At the GW (G0W0@PBE) level, cubic boron phosphide (biaxially strained by -3% in the (111) plane) shows a theoretical direct band gap of 3.765 eV. When BP (F-43m) is measured, the smallest direct gap is 4.25 eV (film, photo- and electroreflectance).
According to LDA, GeZnSe2 (space group P4mm) (at 6 GPa) has a volume of 18.6 A^3/atom.
At the PBE0@PBE level, cubic vacancy-ordered double perovskite rubidium hexaiodotellurate shows a theoretical direct band gap of 2.894 eV.
At the GW (G0W0@PBEsol) level, marcasite iron disulfide (space group Pnnm) (biaxially strained by +1% in the (001) plane) (remark: doubtful: the step to a band edge, which was taken from another method's bands, may not hold here) shows a theoretical direct band gap of 1.242 eV.
At the r2SCAN+rVV10 level, Sc3BBi (space group Pm-3m) (remark: doubtful: differences from other cells or methods may come from unequal k-meshes, smearings or other settings) shows a VRH shear modulus G of 68.00 GPa, a VRH-averaged elastic modulus E of 160.6 GPa, an elastic stiffness constant C11 of 192.6 GPa, an elastic stiffness constant C12 of 29.45 GPa, an elastic stiffness constant C44 of 60.19 GPa and a Voigt-Reuss-Hill Poisson ratio ν_VRH of 0.181.
According to r2SCAN+rVV10, SnPbSi2O8 (space group Pmmm) has an effective mass of electrons of 0.25 m₀.
At the PBEsol level, Pb2GeS3 (space group P-3m1) (biaxially strained by -2.4% in the (0001) plane) shows an elastic strain energy of 7.793 meV per atom and an average in-plane stress (tensile positive) of -2.245 GPa.
According to PET-OMat-S (machine-learned potential), SnTi2PbO6 (space group Fm-3m) (remark: without LO-TO splitting) has a highest Γ-point phonon frequency of 779 cm^-1.
According to PBE, Pt2Ir (space group Immm) has a volume of 15.2 A^3/atom.
At the r²SCAN level, L11 CoPt (remark: not the ground state) shows a mean density of states in a window of roughly ±0.4 eV centred on EF of 1.044 states/eV per atom and a highest spin moment of any atom of 2.009 μ_B. In the lab, CoPt (CuAuI type, P4/mmm) shows an ordered moment of 1.6 μB (for Co, ordered).
According to MACE-MPA-0 (machine-learned potential), Cu2SnGeO6 (space group R3) (remark: without LO-TO splitting) has a highest Γ-point phonon frequency of 537 cm^-1.
At the MACE-MPA-0 (machine-learned potential) level, scandium tantalate (space group I41/a) (under +2.25% shear between [110] and [001]) shows an elastic strain energy of -0.931 meV per atom and a shear stress of -1.176 GPa.
At the PBEsol level, Ni5PtMn2 (space group Pmmm) shows a volume of 11.4 A^3/atom.
At the r²SCAN level, Na4FeO3 (space group Cc) (+2% uniaxial strain along [001], other dimensions held) shows a highest spin moment of any atom of 3.497 μ_B, an elastic strain energy of 1.470 meV per atom and a uniaxial normal stress (compression negative) of 1.442 GPa.
At the PET-OMat-S (machine-learned potential) level, Sn2CuAg5 (space group Pmm2) (biaxially strained by -2% in the (010) plane) shows an elastic strain energy of 3.210 meV per atom and an average in-plane stress (tensile positive) of -1.421 GPa.
At the MACE-MPA-0 (machine-learned potential) level, CrMnBa2O6 (space group P4/mmm) (remark: not the ground state) shows a volume of 13.1 A^3/atom.